Bi7Cu4S12 (C2/m): theory against experiment

Volume: calculated: DFT-r2SCAN 23.3 Å³/atom | expt.: 22.27 Å³/atom (diffraction)